First-principles data

Compound; Space group; Case; experiment; Theory; Remark; Cell volume per atom [Å3/atom]
tetragonal Pt₂AuAg₃; P4/mmm, tetragonal; external pressure of 3 GPa; -; r2SCAN+SOC; -; 16.2
LaNiPtGa; R3m; -; -; SevenNet-0 (machine-learned potential); -; 20.0
rhombohedral ordered Ge₀.₆₂₅Si₀.₃₇₅; R3m, rhombohedral; -; -; HISS; -; 21.4
chalcopyrite copper aluminium disulphide; -; ε_biax = +1.5% in the (110) plane; unstrained CuAlS2 (I-42d): volume = 18.57 Å³/atom (diffraction); r²SCAN; -; 18.7
AgCu5; P4/mmm; +0.75% uniaxial strain along [110]; -; HSE; -; 13.0
orthorhombic PdAg₅; Cmmm, orthorhombic; ε_biax = +0.8% in the (100) plane; -; HSE; -; 17.3
cubic Cs₂LiSbCl₆; Fm3̄m, cubic; -; -; HSE; -; 29.6
hexagonal Zr₆PdSi₂; P6̄2m, hexagonal; -; -; optB88-vdW; -; 20.0
BaSrCu2S2F2; P4mm; -; -; r²SCAN; -; 17.9
ScRhPt2; P4/mmm; +1% uniaxial strain along [100]; -; revTPSS; -; 15.3
InGa3N4; R3m; -; -; GFN1-xTB (tight binding); -; 13.9
orthorhombic RhPt₂Zn; Cmmm, orthorhombic; -; -; HSEsol; -; 13.9
Mg2B; P-3m1; -; -; HSE; -; 15.8
Ca3SiF2; Cmcm; -; -; PET-MAD-S 1.6 (machine-learned potential); -; 21.6
monoclinic VW₂CN₂; C2, monoclinic; external pressure of 5 GPa; -; HSE; -; 9.5
rhombohedral FrTlBr₂; R3̄m, rhombohedral; -; -; r²SCAN; -; 44.0
tetragonal Mo₂Ag₂Cu; I4mm, tetragonal; external pressure of 12 GPa; -; HSE; -; 14.4
trigonal Sr₂GeN₂F₂; P3̄m1, trigonal; -; -; PET-MAD-S 1.6 (machine-learned potential); -; 18.9
MgRhNiIn; F-43m; -; -; GGA-PBEsol; -; 14.9
GaAl4PAs4; Imm2; at 1.5 GPa; -; r²SCAN; -; 21.9
trigonal Rb₂LiAlF₆; P3̄m1, trigonal; -; -; LDA; -; 13.4
rhombohedral ordered Mg₀.₂Cd₀.₈Se; R3m, rhombohedral; ε_biax = -1.2% in the (0001) plane; -; HISS; -; 27.6
cubic MgIrRhAl; F4̄3m, cubic; -; -; r²SCAN; -; 13.8
orthorhombic Nb₅Bi; Cmmm, orthorhombic; -; -; SevenNet-l3i5 (machine-learned potential); doubtful: it relaxed to a cell whose proportions differ from the given one's by over 8%; 19.3
AlB3Sb3As; Pm; -; -; GGA-PBEsol; -; 19.1
trigonal Nb₂TiSiC₄; P3m1, trigonal; -; -; GGA-PBEsol; -; 12.7
trigonal MgGeSe₂; P3̄m1, trigonal; -; -; r²SCAN; -; 21.9
tetragonal VGeO₄; I4̄, tetragonal; [001] axis strained uniaxially by -1%; -; HSE; -; 18.4
tetragonal Ga₂Te₅ (digallium pentatelluride); I4/m, tetragonal; -; -; SCAN+rVV10; -; 31.3
tetragonal LaPtP; I4₁md, tetragonal; -; -; r2SCAN+SOC; -; 21.2
cubic TiAuGa; F4̄3m, cubic; ε_biax = -1.2% in the (001) plane; -; GGA-PBEsol; -; 18.0
ScRhZn3Cd; R3m; -; -; r²SCAN; -; 15.6